Calculated properties

- NbP (space group I41md), (103) surface: DFT-r2SCAN E_surf 2.3 J/m2
- orthorhombic RaSbO₂Br(131) surface (space group Cmcm): r2SCAN+rVV10 E_surf 0.5 J/m2
- Ba2CdS3 (space group Pnma), gap: G0W0, wavelength: 589, thickness: 500: r2SCAN with independent particles and G0W0's gap, at 589 nm refractive index n at 589 nm (below the direct band gap) 2.25, double refraction at 589 nm (if that is longer than the direct-gap wavelength) 0.034
- cubic Nb-Pd-Pt compound Nb₆PdPt (space group Pm3̄): DFT-PBEsol cell volume per atom 17 Å^3/atom
- monoclinic tricalcium divanadate(311̄) surface (space group C2/m): DFT-r2SCAN E_surf 0.7 J/m2
- rhombohedral MnGe₂Se₄ (space group R3̄m): r2SCAN+rVV10 net spin moment 0.0 μB per atom
- trigonal Fe₅Ge (iron germanide) (space group P3̄m1): DFT-r2SCAN E_f -0.1 eV/atom
- trirutile-type lithium hexafluoromolybdate(IV): r2SCAN+U (remark: the magnetic order is undecided) net spin moment 0.2 μB per atom
- triclinic sodium orthoplumbate (space group P1̄): DFT-r2SCAN D_calc 4.34 g/cc, decomposition energy (negative if stable) 22 meV/atom, cohesive energy (E_coh) 3.49 eV/atom
- tetragonal AgZn₂AlO₄ (silver zinc aluminum oxide) (space group I4̄2m): DFT-r2SCAN E_f -1.8 eV/atom
- tetragonal Hf-Au compound HfAu₄ (space group I4/m): DFT-r2SCAN shear modulus μ 38.8 GPa, Young's modulus (Y) 108 GPa
- orthorhombic Ca-Ni-In compound CaNiIn₂ (space group Cmcm): the RPA on formation and cohesion (on r2SCAN's orbitals) atomisation energy per atom within the random phase approximation (RPA) 3.06 eV/atom
- normal spinel cobalt gallate: DFT-r2SCAN cell volume per atom 10 Å^3/atom
- monoclinic SrP₃ (strontium phosphide) (space group C2/m): DFT-HSE06 calculated E_gap 1.0 eV
- tetragonal dimolybdenum nitride (space group I4₁/amd): PBEsol+DMFT at 600 K, paramagnetic m*/m_DFT from DMFT 1.14, Sommerfeld constant per formula unit calculated within DMFT 5.8 mJ/(mol K²), instantaneous on-site magnetic moment m_inst (DMFT) 1.73 μB, DMFT local moment m_loc on long timescales 0.10 μB, Eg (DMFT, paramagnetic) 0.0 eV [experiment: Mo2N (phase not stated): band gap 0 eV (a metal, no gap)]
- hexagonal MnPtGa (space group P63/mmc), (0001) surface: DFT-r2SCAN E_surf 1.2 J/m2
- Sc4Ir7Ge6 (space group Im-3m), (321) surface: DFT-r2SCAN E_surf 2.0 J/m2
- cubic pyrochlore calcium pyrotantalate: DFT-r2SCAN net spin moment 0.0 μB per atom
- tetragonal Mn-Ru-Al compound MnRu₂Al₃(001) surface (space group P4/mmm): DFT-r2SCAN E_surf 1.6 J/m2
- hexagonal TiTaAlC (titanium tantalum aluminum carbide) (space group P6₃mc): PBEsol+DMFT at 600 K with a fixed double counting, paramagnetic Eg (DMFT, paramagnetic) 0.0 eV, m*/m_DFT from DMFT 1.07, Sommerfeld constant per formula unit calculated within DMFT 3.0 mJ/(mol K²), largest equal-time local moment ⟨m_z²⟩^(1/2) from dynamical mean-field theory (DMFT) 1.56 μB, largest persistent on-site moment along one axis in the paramagnetic DMFT solution 0.06 μB
- ScMn2B2 (space group I4/mmm), (114) surface: DFT-r2SCAN workfunction 4.0 eV
- Sr2ZnTeO6 (space group I4/m): AFQMC on cohesion (against r2SCAN) AFQMC correction to the cohesive energy -0.04 eV/atom
- A15 Nb3Ge (space group Pm-3n): DFT-r2SCAN cell volume per atom 17 Å^3/atom [experiment: volume 17.25 Å³/atom (diffraction)]
- orthorhombic RbAlSiO₄ (space group Pna2₁): DFT-HSE06 calculated E_gap 6.2 eV